Experiment gives Ag3PO4 (P-43n) a formation enthalpy of -988.31 kJ/mol, or -1.2804 eV/atom. At the TPSS level, Ag3PO4 (silver(I) phosphate) in P-43n (remark: doubtful: it includes the strain energy of another functional's geometry) shows a formation enthalpy of -1.01 eV atom⁻¹.

In experiments on HfTiO4 (orthorhombic alpha-PbO2 type, disordered, Pbcn), the formation enthalpy is -2034 kJ/mol (powder, 298 K, oxide-melt solution calorimetry with tabulated oxide enthalpies). At the PBE level, ordered Hf0.5Ti0.5O2 in P2/c shows a formation enthalpy of -3.31 eV atom⁻¹.

At the PBE level, CuPt-ordered GaAs0.5Sb0.5 in R3m (remark: doubtful: it includes the strain energy of another functional's geometry) shows a formation enthalpy of -0.22 eV atom⁻¹.

At the r²SCAN level, Li2TaNbO6 in R3 shows a formation enthalpy of -2.87 eV atom⁻¹.

According to PET-OMAD-S (machine-learned potential), CdMg3Te4 in Pm has a formation enthalpy of -0.71 eV atom⁻¹.

At the revPBE level, Hf3AsPS3 in P-6 shows a formation enthalpy of -1.06 eV atom⁻¹.

According to r²SCAN, Ga2TeSe in R3m (remark: doubtful: it includes the strain energy of another functional's geometry) has a formation enthalpy of -0.54 eV atom⁻¹.

At the PET-OMAD-S (machine-learned potential) level, CsKSnCl6 in F-43m shows a formation enthalpy of -1.54 eV atom⁻¹.

When NiSi (Pnma) is measured, the formation enthalpy is -21.41 kcal/mol (298 K). According to r²SCAN, NiSi (nickel monosilicide) in Pmmn has a formation enthalpy of -0.42 eV atom⁻¹.

At the LDA level, 1T-platinum diselenide in P-3m1 shows a formation enthalpy of -0.42 eV atom⁻¹.

At the r²SCAN level, Al3PAsSb in Cm (remark: doubtful: it includes the strain energy of another functional's geometry) shows a formation enthalpy of -0.51 eV atom⁻¹.

At the PBE level, CaPbZrHfO6 in R3m shows a formation enthalpy of -2.90 eV atom⁻¹.

At the r²SCAN level, Sc3B5As8 in Pm (remark: doubtful: it includes the strain energy of another functional's geometry) shows a formation enthalpy of -0.27 eV atom⁻¹.

According to SevenNet-0 (machine-learned potential), ordered Mg0.25Zn0.75S in Pmn21 has a formation enthalpy of -0.95 eV atom⁻¹.

At the PBEsol level, Ga3AlO6 in R3 shows a formation enthalpy of -2.25 eV atom⁻¹.

According to PW91, Y4Hf3ZrO14 in R-3m (remark: doubtful: it includes the strain energy of another functional's geometry) has a formation enthalpy of -3.64 eV atom⁻¹.